formula & space group & case & theory & remark & calculated E$_g$^dir [eV] & lab value \\
\hline
thortveitite-type V$_2$Zn$_2$O$_7$ & - & - & HSEsol & - & 4.114 & - \\
PN2Cl5 & P1 & - & DFT-LDA & - & 2.639 & - \\
GaAgS$_2$ & #156 & +3% uniaxial strain along [11-20] & GW (G0W0@HSE06) & - & 2.011 & unstrained GaAgS2 (chalcopyrite, I-42d): band gap 2.55 eV \\
ordered Si$_{0.2}$Ge$_{0.8}$ & #166 & - & HSE06 hybrid DFT & - & 1.008 & Si0.2Ge0.8 (hexagonal (lonsdaleite, 2H) random alloy, P63/mmc): band gap 0.57 eV (nanostructure, 4 K, photoluminescence) \\
Cd$_5$Mg$_2$Te$_7$ & #160 & - & WC & - & 0.976 & - \\
TaBiBa$_2$O$_6$ & #148 & - & GW (G0W0@PBE) & - & 3.453 & TaBiBa2O6 (R-3): band gap 3.2 eV (film, 40 nm, optical absorption) \\
C5H5FIN & P21/m & at 4.5 GPa & DD-RSH-CAM & - & 3.832 & - \\
Pb$_5$GeO$_8$ & #2 & on the lattice of SnPb5O8 & DFT-LDA & - & 2.260 & - \\
Pb3O4 & P42/mbc & -1.2% uniaxial strain along [110] & HSE06 hybrid DFT & - & 2.128 & - \\
NbTaSc$_2$N$_4$O$_2$ & #6 & - & B3LYP & - & 3.938 & - \\
Cu$_2$Sr$_2$O$_5$ & #55 & -2% uniaxial strain along [001] & HSE06 hybrid DFT & doubtful & 0.943 & - \\
C$_{18}$H$_4$Cl$_4$N$_4$S$_4$ & #2 & - & mBEEF & - & 1.637 & - \\